barium zinc tungsten oxide (Ba2ZnWO6) (space group Fm-3m) by r2SCAN0 -> static dielectric constant 30.5 [expt.: static permittivity 29.1 (ceramic, at 6.8 GHz, sintered at 1330 C)]
Cu2ZnSiTeSe3 (space group Cm) by r2SCANh -> static dielectric constant 10.2
ordered Sn0.125Ge0.875Te (space group R3m) by r2SCAN+rVV10 -> static dielectric constant 82.6
GaSiO3 (space group P-31m) by r2SCAN0 -> static dielectric constant 7.3
strontium hafnium oxide (Sr2HfO4) (space group P4_2/ncm) by PBE0 -> static dielectric constant 19.6
Sr3Ge2Sb4 (space group P21/c) by r2SCAN+rVV10 -> static dielectric constant 17.6
ilmenite-type MgGeO3 by r2SCAN+U -> static dielectric constant 10.2 [expt.: MgGeO3 (Pbca): static permittivity 6.8 (polycrystal, microwave dielectric measurement)]
ordered Mg0.75Zn0.25Te (space group P-43m) by r2SCAN+rVV10 -> static dielectric constant 8.0